1. TaTiMo2 in Cmmm: HSE06 heat of formation -0.05 eV atom⁻¹
2. TiHf2NbC4 in Pmm2, No. 25: PBEsol V/N 11.3 Å³/atom
3. 3R-MoS2 in R3m: DSH theoretical minimum direct band gap 2.167 eV
4. CsBr2 in C2/m, No. 12: LAK (remark: doubtful: it includes the strain energy of another functional's geometry) heat of formation -1.54 eV atom⁻¹
5. sodium bisulfide in I4/m, No. 87, -1.2% equibiaxial strain in (001): PBEsol strain energy 0.847 meV per atom, mean in-plane stress σ∥ (positive = tensile) -0.709 GPa
6. RbNa2CuO2 in I4/mmm, No. 139: PBEsol (remark: without LO-TO splitting) highest optical phonon frequency at Γ 625 cm^-1
7. zinc aluminate spinel, uniaxially strained by -1.5% along [110]: mBEEF V/N 9.4 Å³/atom [experiment: unstrained ZnAl2O4 (Fd-3m): volume 9.44 Å³/atom (diffraction)]
8. InSnF5 in Immm, No. 71, -0.75% equibiaxial strain in (001): PBEsol static εr 10.6
9. InAu2ZnGa in P3m1, No. 156: PET-MAD-S 1.6 (machine-learned potential) (remark: without LO-TO splitting) highest optical phonon frequency at Γ 163 cm^-1
10. Cs4PdPtH4 in Cmmm: r2SCAN+SOC V/N 26.6 Å³/atom
11. ZnCo3Ge2 in P6/mmm: MACE-MPA-0 (machine-learned potential) (remark: without LO-TO splitting) highest optical phonon frequency at Γ 300 cm^-1
12. ordered RbKAgAs0.5P0.5 in Pm, No. 6: PBEsol+D3 V/N 28.6 Å³/atom
13. KRbAg2O4 in Amm2: PBEsol frequency of the lowest Γ-point optical mode (negative values denote imaginary frequencies) 72.53 cm^-1, mean electronic dielectric constant ε∞ 3.944, static refractive index n(0) averaged over directions 1.986
14. GeSbTe3 in P21/m, No. 11: r2SCAN+rVV10 (remark: without LO-TO splitting) highest optical phonon frequency at Γ 190 cm^-1
15. Ta2WVC2 in Pm: PBEsol theoretical VBM–CBM gap 0.00 eV
16. Pd3NaAg2O6 in P2/m, No. 10: r2SCAN mean distance between the sodium site and the 4 closest atoms 2.237 Å